compound & space group & system & observed & method & remark & result \\
\hline
MoNaO2 & R-3m, #166 & - & - & r2SCAN meta-GGA & - & DOS within ~0.2 eV of E_F 0.263 states/eV per atom; mean magnitude of the group velocity on the Fermi surface 6.434 10⁵ m/s \\
Au & - & (111) slab, about 12 Å thick, with Cu for the outermost Au & - & WC & - & DOS within ~0.2 eV of E_F 0.330 states/eV per atom \\
SnGe7 & I-42m & neutral Sn vacancy, 32-atom cell, Sn-rich & - & PET-OMAD-S (machine-learned potential) & - & E_f 2.23 eV \\
PtSrAs & P63/mmc, #194 & (11-20) surface, 4.3 Å film & - & GGA-PBE & - & E_surf 0.71 J/m^2 \\
HfGeO4 & I-4m2 & (100) surface, 7.7 Å film & - & GGA-PBE & - & ionization potential 6.51 eV \\
Cd2Zn2S3Te & Pmm2 & neutral Zn vacancy (next to 2 S and 2 Te), 32-atom cell & - & GGA-PBE & - & average outward displacement of the defect's nearest neighbors -0.100 angstrom; largest host-atom relaxation distance 0.273 angstrom \\
Mn2BaAs2 & I4/mmm, #139 & - & - & GGA-PBE & doubtful: the average over energy may be far from the value at the Fermi level itself, and can even change the other way & DOS within ~0.4 eV of E_F 0.280 states/eV per atom \\
Sn2ZrS3Se3 & Cm, #8 & - & - & MACE-MPA-0+D3(BJ) (machine-learned potential) & - & bulk modulus B_0 30 GPa \\
MoWO6 & Pmn21, #31 & - & - & rev-vdW-DF2 & - & CBM effective mass 0.77 m0 \\
HfZrN2 & Pmmn & (001) surface, 5.5 Å film & - & GGA-PBE & - & E_surf 1.91 J/m^2 \\
InTe & C2/m, #12 & - & InTe (I4/mcm): band gap 0.22 eV (polycrystal, optical absorption) & GGA-PBE & doubtful: the gap is so narrow that the bands may be crossed or inverted & computed minimum direct energy gap 0.211 eV \\
Ta2ScYO8 & P2, #3 & - & - & GGA-PBEsol & doubtful & CBM effective mass 1.73 m0 \\
orthorhombic W2C & - & (001) surface, 10.4 Å film & - & PET-OMat-S (machine-learned potential) & - & E_surf 2.98 J/m^2 \\
W2Ti3Si3 & P63/mcm, #193 & - & - & GGA-PBE & - & cell volume per atom 15.3 Å3/atom \\
BiMnK & P4/nmm, #129 & neutral manganese vacancy defect, 24-atom cell & - & optB88-vdW & doubtful: the moment doesn't fit the electron count, so bands are partly filled on this k-mesh & M_tot per cell 3.792 Bohr magnetons; maximum local spin moment 4.048 Bohr magnetons \\
Fe3Co5Pt2 & P4/mmm & Ni substituting for Co (8-fold site), 1 in 20 & - & GGA-PBE & - & cell parameter a 2.798 angstrom; c lattice constant 15.72 angstrom; average bond length at the dopant site (8 nearest neighbors) 2.470 angstrom; volume change per atom 0.071 % \\
Mg2CdSe2S & Cmc21 & As substituting for Se, 25% As & - & HSE06+D3(BJ) & - & computed max. energy gap near E_F 1.264 eV; computed gap between the highest occupied and lowest unoccupied levels 1.129 eV; M_tot per cell 1 Bohr magnetons; maximum local spin moment 0.337 Bohr magnetons \\
ReSTe & F-43m, #216 & - & a = 10.044 Å (296 K, diffraction) & GGA-PBE & - & cell parameter a 10.18 angstrom \\
CuHfGe & I4/mmm, #139 & (001) surface, 13.3 Å film & - & GGA-PBEsol & - & E_surf 1.97 J/m^2 \\
AlGaN2 & P3m1, #156 & - & - & GGA-PBE & - & cell volume per atom 11.2 Å3/atom \\
MoW2TaS8 & P-6m2, #187 & neutral tungsten vacancy defect, 36-atom cell, from the pure elements & - & SevenNet-l3i5 (machine-learned potential) & doubtful: it includes the strain energy of another functional's geometry & E_f 4.10 eV \\
Mg5Se2Te3 & C2/m, #12 & neutral tellurium vacancy defect (site 2 of 2), 40-atom cell & - & mBJ & - & maximum local spin moment 0.000 Bohr magnetons \\
TaMoN2 & P-3m1 & - & - & SevenNet-l3i5 (machine-learned potential) & without LO-TO splitting & top zone-centre optical mode 368 cm⁻¹ \\
AlAg2Mg & Fm-3m, #225 & neutral silver on the magnesium site, 32-atom cell, from the pure elements & - & MACE-MPA-0 (machine-learned potential) & - & E_f 0.57 eV \\
SiGe & Cmc21, #36 & neutral silicon vacancy defect, under +2.4% of biaxial strain in the (10-10) plane, 32-atom cell, Ge-rich & - & PW91 & doubtful: it includes the strain energy of another functional's geometry & E_f 2.57 eV \\
NiO8ICl & R3, #146 & - & - & r2SCAN meta-GGA & - & total magnetic moment per atom 0.18 Bohr magnetons per atom \\
alpha-cristobalite SiO2 & - & antimony substituting for silicon, 1 in 8 & undoped SiO2 (quartz, P3121): band gap 9.0 eV (approximate) & HSE06@PBE & - & computed max. energy gap near E_F 3.286 eV; computed gap between the highest occupied and lowest unoccupied levels 1.863 eV; M_tot per cell 1 Bohr magnetons; maximum local spin moment 0.186 Bohr magnetons \\
InAl2B3Sb5As & P1, #1 & - & - & r2SCAN meta-GGA & - & mean interatomic distance between arsenic and its 3 nearest neighbouring atoms 2.297 angstrom \\
HfSTe & - & two-dimensional crystal & - & GGA-PBE & doubtful & WF 4.74 eV \\
VTiO4 & I-4m2, #119 & - & - & GGA-PBEsol & - & computed band gap 0.00 eV \\
SnSi3C2Ge2 & P3m1, #156 & indium substituting for tin, 1 in 4 & - & r2SCAN+SOC & - & DOS within ~0.4 eV of E_F 0.095 states/eV per atom \\
Cd5SSe2Te2 & R3m, #160 & - & - & PET-MAD-S 1.6 (machine-learned potential) & - & formation energy from the elements -0.67 eV per atom \\